Simulation summary

Crystal; Symmetry; System; Functional; Atomic volume [Å3/atom]; experiment
Au2CuSn3; P63/mmc; -; PET-MAD-S 1.6 (machine-learned potential); 21.5; -
NaEuZn2; P4/mmm; at p = 2 GPa; DFT (PBE); 23.1; -
GaAl2P3; Imm2; -; DFT (PBEsol); 20.4; -
BaMg4Si3; P4/mmm; -; PET-MAD-S 1.6 (machine-learned potential); 22.8; volume 22.90 Å³/atom (293 K, diffraction)
BaSrHf2O6; Imm2; -; DFT (PBEsol); 13.9; -
Ga6As2PSb3; P31m; -; r2SCAN meta-GGA; 25.3; -
chalcopyrite silver aluminum selenide; -; -; DFT (PBE); 25.3; volume 23.83 Å³/atom (diffraction)
eta-AuSn4; Ccce; -; DFT (PBEsol); 24.9; AuSn4 (Aea2): volume 24.84 Å³/atom (diffraction)